Simulation summary

Crystal; Space group; System; Functional; Result
Mn5FeIr2Ge; Pmn21; -; r2SCAN; cell volume per atom 14 Å³ per atom
ZrTiAl4; P63mc; -; r2SCAN; cell volume per atom 17 Å³ per atom
Li3FeF6; C2/m; -; r2SCAN+U; formation energy -2.9 eV/atom
La2Ni3Rh; R-3m; element: H; PBE; average binding energy Eb of the hydrogen filling the structure 0.18 eV
Mg2NiIrO6; R3; -; r2SCAN; "D_calc 6.51 g/cm3; formation energy ΔEcp relative to the most competing phases 64 meV per atom; cohesive energy Ec 4.95 eV/atom"
Na5Cu4O9; C2/m; pH: 7; a Pourbaix diagram (r2SCAN, with tabulated energies of ions and oxides); "energy above the Pourbaix hull at pH = 7 and E = 1.23 V 0.34 eV/atom; fraction of atoms, not counting oxygen and hydrogen, that pass into solution or the gas phase at pH 7 and a potential of 1.23 V 56 %; Pilling–Bedworth ratio for the O-containing solids formed at pH 7 and 1.23 V 0.4"
stannite Cu2MnSnS4; I-42m; -; r2SCAN; cell volume per atom 20 Å³ per atom
ZnCrF6; R-3; -; r2SCAN+U; net magnetic moment μ 0.2 μB/atom